Formula & Space group & System & Functional & Remark & Result & measured \\
\hline
ReIrSi$_{3}$ & Pbcn, No. 60 & - & r2SCAN meta-GGA & - & modulus of rigidity (G) 132 GPa; modulus of elasticity in tension 334 GPa & - \\
Fe$_{4}$CoAlSi$_{4}$ & R3m, No. 160 & - & DFT (PBEsol) & - & cell volume per atom 10.3 Å³ per atom & - \\
ZnAl$_{2}$Zr$_{7}$N$_{11}$ & Pm, No. 6 & - & r2SCAN meta-GGA & - & magnetic moment 0.00 μ_B/atom & - \\
LuCuZnAs$_{2}$ & P2/m, No. 10 & - & r2SCAN meta-GGA & - & magnetic moment 0.00 μ_B/atom & - \\
ZrSn$_{3}$O$_{8}$ & Pmn2$_{1}$, No. 31 & - & HSE06 hybrid DFT & - & calculated smallest direct band-gap energy E$_{g}$,dir 3.15 eV & - \\
Ba(IO$_{3}$)$_{2}$ & Pbcn, No. 60 & - & DD-r2SCANH with spin-orbit coupling & - & calculated electronic band gap 5.49 eV & - \\
Cu$_{6}$SnO$_{8}$ & Fm$\bar{3}$m, No. 225 & - & r2SCAN+U & - & ρ 5.41 g/cm3; E$_{hull}$ (compound itself excluded from the hull) 57 meV atom⁻¹ & - \\
MgAl$_{2}$SiP$_{4}$ & P$\bar{4}$2m, No. 111 & - & r2SCAN+rVV10 & - & cell volume per atom 20.6 Å³ per atom & - \\
HfZr$_{2}$TiO$_{8}$ & P2$_{1}$, No. 4 & - & DD-r2SCANH with spin-orbit coupling & - & energy by which the lowest direct gap exceeds the band gap with the DD-r2SCANH functional 0.01 eV & - \\
TlSe & I4/mmm, No. 139 & - & r2SCAN meta-GGA & - & magnetic moment 0.00 μ_B/atom & - \\
LiAgGa2S4 & Pmn21 & - & r2SCAN meta-GGA & - & cell volume per atom 20.7 Å³ per atom & - \\
Ba$_{5}$Pd$_{4}$S$_{2}$ & Immm, No. 71 & - & DFT (PBEsol) & - & modulus of rigidity (G) 20 GPa; modulus of elasticity in tension 50 GPa & - \\
Mg2HgZnSb4 & P21 & temperature: 300 & derived from AMSET without the carriers' screening of phonons (r2SCAN's bands fitted to HSE06's, with spin-orbit coupling), and from the phonons' Boltzmann equation (r2SCAN) & - & n-type zT_max at 600 K with κ$_{lat}$ extrapolated from 300 K 2.09 & - \\
Ca$_{6}$La$_{6}$ScGa$_{6}$Al$_{6}$Hf$_{6}$SbO$_{48}$ & P1, No. 1 & - & r2SCAN meta-GGA & - & magnetic moment 0.00 μ_B/atom & - \\
Li2TiS3 & P-1 & - & r2SCAN meta-GGA & - & E$_{hull}$ (compound itself excluded from the hull) -40 meV atom⁻¹ & - \\
LuScVMoC$_{4}$ (10$\bar{1}$3) & P$\bar{6}$m2, No. 187 & - & DFT (PBEsol) & - & E$_{surf}$ 2.30 J/m^2 & - \\
RbNaAl2Bi2Sb6 & Pmn21 & temperature: 600, bands: hse06, carriers: electrons, doping: 19 & r2SCAN's bands fitted to HSE06's (with spin-orbit coupling) & - & SOC-included HSE06 gap of the input bands 0.51 eV & - \\
K$_{3}$V$_{5}$O$_{14}$ & P31m, No. 157 & - & DD-RSH-CAM & - & calculated minimum direct energy gap less the fundamental gap with the dielectric-dependent range-separated hybrid DD-RSH-CAM 0.15 eV & - \\
Si3As4O12 & C2 & gap: HSE06 & the Bethe-Salpeter equation (on r2SCAN's bands, from HSE06's gap) & - & optical gap (first bright exciton, based on the HSE06 fundamental gap) 3.76 eV & - \\
Tl$_{2}$ZnSiTe$_{4}$ & I$\bar{4}$2m, No. 121 & temperature: 600, bands: hse06, carriers: electrons, doping: 19 & AMSET without the carriers' screening of phonons (r2SCAN's bands fitted to HSE06's, with spin-orbit coupling) & - & AMSET-predicted Seebeck coefficient α at 600 K for 10¹⁹ cm⁻³ electron doping -336 μV/K; (S²σ)_max (n-type, T = 600 K, AMSET) 7.9 μW/(cm K²); AMSET-calculated best-axis power factor (PF) at 600 K, maximized over electron concentration 11.4 μW/(cm K²); AMSET n-type PF_best/PF_worst at 600 K and the optimal doping for the best axis 1.8; peak n-type ZT at 600 K with an assumed lattice thermal conductivity 0.29 & - \\
ordered Sn$_{0.5}$Ge$_{0.5}$Se & R3m, No. 160 & temperature: 300, bands: hse06, carriers: holes, doping: 19 & strained cells' levels (r2SCAN, without spin-orbit coupling) & - & valence-band deformation potential 3.8 eV & - \\
Na$_{2}$Ga$_{3}$N$_{3}$H$_{2}$ & R3m, No. 160 & - & HSE06 hybrid DFT & - & heat of formation -0.38 eV atom⁻¹ & - \\
ordered Sn$_{0.5}$Ge$_{0.5}$Te & P2$_{1}$/m, No. 11 & - & r2SCAN's bands fitted to HSE06's (with spin-orbit coupling) & - & SOC-included HSE06 gap of the input bands 0.44 eV & - \\
ordered W$_{0.75}$Mo$_{0.25}$S$_{2}$ & P$\bar{6}$m2, No. 187 & - & HSE06 hybrid DFT & - & calculated smallest direct band-gap energy E$_{g}$,dir 1.87 eV & W0.75Mo0.25S2 (alloy, P63/mmc): band gap = 2.27 eV (1 layer, 300 K, scanning tunnelling spectroscopy) \\
LiPr$_{2}$FeO$_{6}$ & P2$_{1}$/c, No. 14 & double counting: following, bands: pbesol, kelvin: 600, wavelength: 633 & PBEsol+DMFT at 600 K with no U on the anions & 4f levels left out & PM-state gap in the DMFT optical-response calculation 1.3 eV; 633 nm optical reflectivity within DMFT 26 %; optical absorption coefficient α at λ = 633 nm (DMFT) 15.4 per μm; DMFT absorption onset (α = 5 μm⁻¹) in the insulating state 1.6 eV; DMFT-calculated solar absorptivity at a film thickness of 200 nm 59 % & - \\
KTlBi$_{2}$Te$_{4}$ & R$\bar{3}$m, No. 166 & - & r2SCAN+rVV10 & - & magnetic moment 0.00 μ_B/atom & - \\
BeAl$_{3}$ & Pm$\bar{3}$m, No. 221 & - & DFT (PBEsol) & - & modulus of rigidity (G) 38 GPa; modulus of elasticity in tension 100 GPa & - \\
Na$_{2}$BiSbSe$_{4}$ & Cm, No. 8 & - & G0W0 with spin-orbit coupling & - & calculated electronic band gap 1.12 eV & - \\
Ni2Cr2Ge2O9 & P-3c1 & temperature: 300 & Boltzmann equation in r2SCAN+U & without scattering by spins & directionally averaged κ$_{L}$ at 300 K (BTE, r2SCAN+U) 22.28 W/(m·K); smallest principal value of the r2SCAN+U lattice thermal conductivity tensor at 300 K 21.5 W/(m·K); ratio of maximum to minimum directional lattice thermal conductivity at 300 K from the Boltzmann transport equation with r2SCAN+U 1.11 & - \\
Ti$_{4}$NbN$_{5}$ (101) & C2/m, No. 12 & - & r2SCAN meta-GGA & - & E$_{surf}$ 1.43 J/m^2 & - \\
Li2Ca8O9 & R-3m & temperature: 300, grain: 20 & r2SCAN meta-GGA & - & lattice thermal conductivity along the most conductive direction at 300 K (BTE, r2SCAN) 14.07 W/(m·K); κ$_{L}$ (avg., isotopically pure, 300 K, r2SCAN-BTE) 13.25 W/(m·K); r2SCAN BTE 4ph share of heat-carrying phonon scattering at T = 300 K 10.0 %; thermal-conductivity-weighted median phonon mean free path at 300 K from r2SCAN BTE calculations 19.6 nm; phononic thermal conductivity κ$_{ph}$ parallel to the crystallographic a axis at 300 K from the BTE at the r2SCAN level 14.07 W/(m·K); κ$_{lat}$,b (300 K, BTE, r2SCAN) 14.07 W/(m·K) & - \\
WSeS & R3m, No. 160 & carriers: holes & full matrix elements in PBEsol, on HSE06's bands & - & hole mobility calculated with full matrix elements 650 cm²/(V s) & - \\